## orthorhombic ordered W0.25Mo0.75S2 (No. 25), neutral S vacancy (site 4 of 4), 24-atom cell
GFN1-xTB (tight binding) results
remark: doubtful: it relaxed to a cell whose proportions differ from the given one's by over 8%
computed widest DOS gap near the Fermi level EF: 0.597 eV
computed energy gap between occupied and unoccupied states: 0.597 eV

## monoclinic sodium cobalt zirconium fluoride NaCoZr2F11 (No. 12)
PBE0 results
computed widest DOS gap near the Fermi level EF: 5.804 eV
computed energy gap between occupied and unoccupied states: 5.804 eV
highest spin moment of any atom: 2.800 μB

## monoclinic ordered InP0.6As0.4 (No. 8), neutral P vacancy (site 2 of 3), 30-atom cell
LAK results
remark: doubtful: the moment doesn't fit the electron count, so bands are partly filled on this k-mesh
computed widest DOS gap near the Fermi level EF: 0.610 eV
computed energy gap between occupied and unoccupied states: 0.000 eV
experiment: InP0.6As0.4 (alloy, F-43m): band gap 0.93 eV (film, 4 K, photoluminescence)

## trigonal Cd3Zn3S5Se (No. 156), neutral Zn-on-Cd antisite defect (site 3 of 3), 36-atom cell
HSE06@PBE results
computed widest DOS gap near the Fermi level EF: 1.526 eV
computed energy gap between occupied and unoccupied states: 1.526 eV

## Sb2Se2Te, As substituting for Te in a sheet, 1 in 7
DFT (PBE) results
remark: doubtful: the moment doesn't fit the electron count, so bands are partly filled on this k-mesh
computed widest DOS gap near the Fermi level EF: 0.697 eV
computed energy gap between occupied and unoccupied states: 0.000 eV

## monoclinic SnSiS2Se2 (No. 5), substitutional Cl impurity at the Se site, 25% Cl
DFT (PBE) results
remark: doubtful
computed widest DOS gap near the Fermi level EF: 0.847 eV

## scheelite-type hafnium germanate
DFT (PBEsol) results
computed widest DOS gap near the Fermi level EF: 4.064 eV
computed energy gap between occupied and unoccupied states: 4.064 eV

## CuCrSnS4 (Imma)
hybrid DFT (HSE06) results
computed widest DOS gap near the Fermi level EF: 1.126 eV
computed energy gap between occupied and unoccupied states: 1.126 eV
highest spin moment of any atom: 2.995 μB
experiment: CuCrSnS4 (cubic, Fd-3m): band gap 0.9 eV

## trigonal indium gallium aluminum phosphide In2Ga3AlP6 (No. 156)
BLYP results
computed widest DOS gap near the Fermi level EF: 0.742 eV
computed energy gap between occupied and unoccupied states: 0.742 eV

## monoclinic ordered Sn0.75Si0.25O2 (No. 12)
DFT (r2SCAN) results
computed widest DOS gap near the Fermi level EF: 1.632 eV
computed energy gap between occupied and unoccupied states: 1.632 eV

## triclinic scandium aluminum gallium oxide ScAlGa6O12 (No. 1), neutral Sc-on-Ga antisite defect (site 1 of 6), 40-atom cell
hybrid DFT (HSE06) results
computed widest DOS gap near the Fermi level EF: 4.506 eV
computed energy gap between occupied and unoccupied states: 4.506 eV

## Mg3CdZn2Se6 (P3m1)
SCAN results
computed widest DOS gap near the Fermi level EF: 1.766 eV
computed energy gap between occupied and unoccupied states: 1.766 eV

## monoclinic ordered In0.375Al0.625P (No. 8), substitutional Sb impurity at the P site (site 8 of 8), 1 in 16
HSE06@PBE results
computed widest DOS gap near the Fermi level EF: 1.904 eV
computed energy gap between occupied and unoccupied states: 1.904 eV

## trigonal In2Ga6Se5S3 (No. 156)
hybrid DFT (HSE06) results
computed widest DOS gap near the Fermi level EF: 1.466 eV
computed energy gap between occupied and unoccupied states: 1.466 eV

## trigonal ordered WS1.5Se0.5 (No. 164), substitutional Sb impurity at the Se site, 1 in 6
HSEsol results
remark: doubtful: the moment doesn't fit the electron count, so bands are partly filled on this k-mesh
computed widest DOS gap near the Fermi level EF: 1.107 eV
computed energy gap between occupied and unoccupied states: 0.000 eV
total magnetic moment per cell: 0.770 μB
highest spin moment of any atom: 0.161 μB

## Al2SbAs (P-4m2), Ge substituting for As, 1 in 8
MS2 results
computed widest DOS gap near the Fermi level EF: 1.081 eV
computed energy gap between occupied and unoccupied states: 0.000 eV

## tetragonal BaSrZrTiO6 (No. 84)
DFT (r2SCAN) results
computed widest DOS gap near the Fermi level EF: 2.859 eV
computed energy gap between occupied and unoccupied states: 2.859 eV

## SnS2 (I41/amd), Ti substituting for Sn, 1 in 8
DFT (r2SCAN) results
computed widest DOS gap near the Fermi level EF: 0.946 eV
computed energy gap between occupied and unoccupied states: 0.946 eV
experiment: undoped SnS2 (berndtite, P-3m1): band gap 2.1 eV

## triclinic lithium gallium molybdenum oxide LiGaMo2O8 (No. 2), neutral O vacancy (site 6 of 8), 24-atom cell
HSE06@PBE results
computed widest DOS gap near the Fermi level EF: 2.327 eV
computed energy gap between occupied and unoccupied states: 2.249 eV

## rhombohedral magnesium zinc oxide MgZn5O6 (No. 146), substitutional Mn impurity at the Zn site (site 2 of 3), 1 in 10
hybrid DFT (HSE06) results
remark: doubtful
computed widest DOS gap near the Fermi level EF: 1.951 eV

## tetragonal zinc cadmium indium sulfide ZnCdIn4S8 (No. 119), substitutional Sn impurity at the In site, 1 in 8
r²SCAN+rVV10 results
computed widest DOS gap near the Fermi level EF: 1.158 eV
computed energy gap between occupied and unoccupied states: 0.000 eV

## ZnAlInSe4 (I-4), As substituting for Se, 1 in 20
DFT (PBEsol) results
computed widest DOS gap near the Fermi level EF: 1.076 eV
computed energy gap between occupied and unoccupied states: 0.000 eV

## rhombohedral scandium gallium aluminum oxide ScGaAl2O6 (No. 146)
DFT (LDA) results
computed widest DOS gap near the Fermi level EF: 4.662 eV
computed energy gap between occupied and unoccupied states: 4.662 eV

## rhombohedral InAl4P3As2 (No. 160)
DFT (PBE) results
computed widest DOS gap near the Fermi level EF: 1.336 eV
computed energy gap between occupied and unoccupied states: 1.336 eV